Computed values

Formula; Symmetry; Case; Theory; Result; experiment
MoN₂; P6₃/mmc, No. 194; +0.8% [11̄00] uniaxial strain; optB86b-vdW; "energy relative to the unstrained cell 0.742 meV/atom; uniaxial stress, positive in tension 3.552 GPa"; -
RbVCl₆; C2/m, No. 12; -; hybrid DFT (HSE06); calculated smallest direct gap 2.082 eV; -
CsScCdF6; P312; -; DFT (PBEsol); "shear modulus (Hill average) 9.86 GPa; Young's modulus (Hill average) 26.39 GPa; elastic constant C11 57.08 GPa; elastic constant C12 36.02 GPa; elastic constant C13 16.56 GPa"; -
MgThBr₆; P3̄1m, No. 162; -; r2SCAN+D3(BJ); "hole mass (harmonic mean over directions) 1.762 m_e; highest zone-centre vibration of the computed cell 298.8 cm⁻¹"; -
Ba₄BiAs₃O₁₀; P1, No. 1; -; LMBJ; calculated smallest direct gap 3.403 eV; -
Rh₃P₃I₅Cl; P31m, No. 157; -; DFT (LDA); formation energy -0.67 eV/atom; -
cubic KTaO₃; -; +2.4% [001] uniaxial strain; vdW-DF-C09; calculated smallest direct gap 2.644 eV; unstrained KTaO3 (Pm-3m): smallest direct gap 4.15 eV (295 K, spectroscopic ellipsometry)
PbGe₇; R3, No. 146; -; WC; density of states within about 0.2 eV of the Fermi level 0.281 states/eV per atom; -
ScAgSe₂; P3m1, No. 156; -; DFT (r2SCAN); mean electron effective mass 0.89 m_e; -
NaAgCdPbO4; I-4; -; DFT (r2SCAN); volume 16.8 Å³/atom; -
TiPd₂Cd; P4/mmm, No. 123; -; r2SCAN+D3(BJ)-ATM; formation energy -0.54 eV/atom; -
Cu₂HgIn₂Se₅; Cm, No. 8; -; DFT (PBEsol); volume 25.0 Å³/atom; -